First-principles data

Heusler ErAu2In, wavelength: 350, thickness: 10
functional: PBEsol, from the optical spectrum
ωp,intra: 6.52 eV

Al2 Sn1 Ti5 (I4/mmm)
functional: r²SCAN
transport spin polarisation Pt (negative for minority spin): 0.00 %
smallest principal value of the plasma frequency tensor: 2.08 eV
largest plasma energy ħω_p along any direction: 2.89 eV
ρ0λ: 19.1 10⁻¹⁶ Ω m²
minimum ρλ over the transport axes: 16.2 10⁻¹⁶ Ω m²
resistivity–mean free path product along the least favorable axis: 29.4 10⁻¹⁶ Ω m²

Ir2 O7 Sr3 (P2/c)
functional: HSE06
calculated energy band gap: 1.34 eV
experiment: Ir2 O7 Sr3 (tetragonal Ruddlesden-Popper n=2, Ccce): band gap = 0.13 eV (quoted earlier experiment)

Al2 C3 N6 (R-3c)
functional: r2SCAN+rVV10
modulus of rigidity: 56 GPa
Young's modulus: 145 GPa

Bi4 O7 (P-1)
functional: r2SCANh
volume: 15.5 Å³/atom
experiment: volume = 15.47 Å³/atom (diffraction)

monoclinic Cu2SiS3 (Cc)
functional: a photodiode's simulation (drift-diffusion, with HSE06's gap and AMSET on r2SCAN's bands)
remark: for evenly absorbed light, since the calculation absorbs none
photodiode 3 dB bandwidth: 18.11 GHz
saturation current density J_sat: 4882.5 A/cm²

TlHClF (Ima2)
functional: HSE06+D3
calculated energy band gap: 3.89 eV

Cs2 Na1 Nb1 Se4 (Fddd)
functional: r2SCAN+rVV10
net spin moment: 0.00 μB per atom

S1 Se1 Si1 (P21/c)
functional: B3LYP
calculated energy band gap: 4.39 eV

Ag1 Au1 K2 (Cmcm), (010)-oriented surface
functional: r²SCAN
specific surface energy: 0.31 J/m²

Au1 Ba1 Ge1 Zn2 (I4mm)
functional: r²SCAN
modulus of rigidity: 31 GPa
Young's modulus: 79 GPa

Cd1 O6 Sb2 (P-31m)
functional: r2SCAN+rVV10
incompressibility: 135 GPa

wurtzite gallium phosphide
functional: r2SCAN+rVV10
volume: 20.1 Å³/atom
experiment: GaP (F-43m): volume = 20.24 Å³/atom (diffraction)

post-perovskite CaPtO3, temperature: 300, mass of: Pt, mass: 28.1
functional: Boltzmann equation in r2SCAN, with Pt's mass set to 28.1
share of κ_lat due to interband phonon tunnelling at 300 K (r2SCAN, Boltzmann equation, mass substitution on one element): 1.19 %
relative weight of four-phonon processes in the scattering of heat-conducting phonons at 300 K after changing the mass of one atomic species (r2SCAN Boltzmann transport): 6.0 %
Λ50 at 300 K (phonon BTE, r2SCAN, mass of one element changed): 27.1 nm
r2SCAN phonon thermal conductivity in the a direction at 300 K from Boltzmann transport theory with one element's mass artificially altered: 40.60 W/(m·K)
κL along b at 300 K (r2SCAN, phonon BTE, modified mass for one element): 14.42 W/(m·K)
phonon thermal conductivity in the c direction at 300 K from the BTE with r2SCAN force constants and one element assigned a different mass: 21.39 W/(m·K)

Cr1 N4 Zn3 (Pmn21)
functional: r²SCAN
modulus of rigidity: 69 GPa
Young's modulus: 182 GPa

K1 S2 Sb1 (P21/c)
functional: r2SCAN+rVV10
modulus of rigidity: 11 GPa
Young's modulus: 28 GPa